Calculated properties

BN (space group #42) | DFT-PBEsol | calculated direct band gap 4.443 eV [measured: BN (hexagonal (h-BN), P63/mmc): smallest direct gap = 6.4 eV (film, 300 K, photocurrent spectroscopy)]
Cu3In2GaSe6 (space group P-4m2), -0.5% biaxial strain in the (001) plane | PBE0 | calculated direct band gap 1.498 eV